- HfNbO4 [P-4m2], -0.75% uniaxial strain parallel to [100]: PET-OMat-S (machine-learned potential) atomic volume 11 Å³/atom
- molybdenum (Mo), pressure: 4 GPa: PET-OMat-S (machine-learned potential) atomic volume 16 Å³/atom [measured: Mo (Im-3m) at ambient pressure: volume 15.57 Å³/atom (diffraction)]